Calculated properties

| Crystal | Space group | Case | Theory | Result | expt. |
|---|---|---|---|---|---|
| CdSb4 | #14 | - | PBE | closest atom–atom distance 2.876 Å | - |
| ordered Cs2Na0.5Li0.5CoF6 | #160 | - | PBEsol | heat of formation -2.45 eV atom⁻¹ | - |
| arsenopyrite-type RuSbTe | #14 | - | LDA | theoretical minimum direct band gap 0.772 eV | band gap = 0.5 eV (thermal gap, from data above 500 K, resistivity vs temperature) |
| HfTe2 | #164 | two-dimensional (2D) nanosheet, 3 ML | LDA | D(E) averaged from about 0.2 eV below to about 0.2 eV above E_F 0.293 states/eV per atom | - |
| MoPAs(010) surface | #36 | 11.6-Å-thick slab | r2SCAN | work function 4.88 eV | - |
| BiSbSeTe2 | #10 | two-dimensional (2D) nanosheet, number of layers: 1 | PBE+D3(BJ) | harmonic mean of the directional hole effective masses 0.250 mₑ | - |
| SrCu2Sb2 | P4/nmm | (100) surface, 4.5 Å film | r2SCAN | nearest-neighbor distance averaged over all atoms 2.674 Å; film thickness (nucleus to nucleus) 3.025 Å; closest atom–atom distance 2.550 Å | - |
| AuCuSn8(010) surface | #21 | 5.8-Å-thick slab | PBEsol | surface energy σ 0.40 J/m² | - |
| Mg2AsI | #160 | - | PBE | CBM effective mass 0.16 mₑ | - |
| chalcopyrite CuInS2 | I-42d | (110) surface, 9.9 Å film | PBEsol | theoretical E_g 0.57 eV | bulk CuInS2 (chalcopyrite, I-42d): band gap = 1.53 eV (single crystal, 300 K, spectroscopic ellipsometry) |
| Mg2SnS3(10-10) surface | #164 | 6.6-Å-thick slab | PET-OMat-S (machine-learned potential) | surface energy σ 0.43 J/m² | - |
| HfZr3CN3 | #47 | neutral N antisite on the C site, 32 atoms/cell | r2SCAN+SOC | D(E) averaged from about 0.4 eV below to about 0.4 eV above E_F 0.293 states/eV per atom | - |